PBE0 predicts that orthorhombic calcium sulfide CaS3 (Aea2) (-2.25% biaxial strain in the (001) plane) has a computed band gap of 2.6 eV.

rSCAN predicts that ZrAgGa2 (P4/mmm) has a computed band gap of 0.0 eV.

HSE06+D3(BJ) gives CdThBr6 (C2/m) a computed band gap of 4.1 eV.

WC predicts that trigonal gold titanium fluoride Au2TiF6 (P-31m) has a computed band gap of 0.5 eV.

B3PW91 gives rhombohedral silver cobalt sulfide AgCoS2 (R-3m) a computed band gap of 1.5 eV.

HSE06 hybrid DFT predicts that trigonal AlB7N8 (P3m1) (-0.5% biaxial strain in the (0001) plane) has a computed band gap of 4.5 eV.

DFT-LDA predicts that TaNiGe (P-62m) has a computed band gap of 0.0 eV.

HSE06 hybrid DFT predicts that rhombohedral GaAl3SbAs3 (R3m) (-3.6% uniaxial strain along [1-100]) has a computed band gap of 0.6 eV.

DD-RSH-CAM gives SrWS4 (I41/a) a computed band gap of 2.5 eV.

HSE06 hybrid DFT predicts that orthorhombic InAl2NP2 (Imm2) has a computed band gap of 1.8 eV.

HSE12s+SOC gives tetragonal Ru-Cu compound RuCu (I4_1/amd) a computed band gap of 0.0 eV.

DD-RSH-CAM gives trigonal francium potassium fluoride FrK2F3 (P-3m1) a computed band gap of 10.8 eV.

r2SCAN meta-GGA predicts that AgGeP (R3m) (on the lattice of AgSiP) has a computed band gap of 0.6 eV.

GAM predicts that tetragonal strontium rhenium germanide SrReGe (P4/nmm) has a computed band gap of 0.0 eV.

SG4 predicts that PdPbF6 (R-3) (-2% biaxial strain in the (0001) plane) has a computed band gap of 1.6 eV.

HSE06 hybrid DFT gives Ac2SeSBr2 (P-4m2) (+0.5% biaxial strain in the (001) plane) a computed band gap of 3.8 eV.

r2SCAN+D3(BJ) predicts that rhombohedral Te (R-3) (at 0.5 GPa) has a computed band gap of 0.9 eV. In experiments on Te (P3121) at ambient pressure, the band gap is 0.33 eV (0 K).

HSE06 hybrid DFT predicts that trigonal RbLiGeF6 (P312) has a computed band gap of 8.7 eV.

HSE06 hybrid DFT predicts that hexagonal hafnium rhenium silicide HfReSi (P-62m) (on the lattice of TaReSi) has a computed band gap of 0.0 eV.

HSE06 hybrid DFT gives orthorhombic tungsten aluminum oxide WAlO4 (Cmmm) (+2% biaxial strain in the (001) plane, other dimensions held) a computed band gap of 0.0 eV.

HSE06 hybrid DFT gives CdBe2S2Se (Imm2) (+0.8% uniaxial strain along [100]) a computed band gap of 2.7 eV.

GGA-PBEsol gives tetragonal CuGa3Sb2Te2 (P-4m2) a computed band gap of 0.0 eV.

DFT-LDA gives orthorhombic Sb2Te3 (Pnma) a computed band gap of 0.4 eV. As measured, Sb2Te3 (R-3m) has a band gap of 0.28 eV.

HSE06 hybrid DFT predicts that trigonal Ge3N4 (P31c) (+3.6% biaxial strain in the (11-20) plane) has a computed band gap of 3.3 eV.